1. ScOsGe (space group P-62m), (10-10) surface, 18.0 Å film: r2SCAN+SOC work function Φ 4.1 eV
2. alpha-MnS (space group Fm-3m): DFT (r2SCAN) volume 18 A^3/atom [experimental value: volume 17.82 Å³/atom (diffraction)]
3. orthorhombic La4P3F (space group Cmmm, No. 65), Se-for-P substitution (SeP) (site 2 of 2), substituted fraction x = 1/12: r2SCAN+rVV10 (remark: doubtful: the cells may differ in a second way, such as a distortion that only some of them made, so their differences needn't come from the stated change) D(E) averaged from about 0.4 eV below to about 0.4 eV above EF 0.426 states/eV per atom
4. triclinic Y4SeS7 (space group P1, No. 1): DFT-PBEsol bulk modulus 75 GPa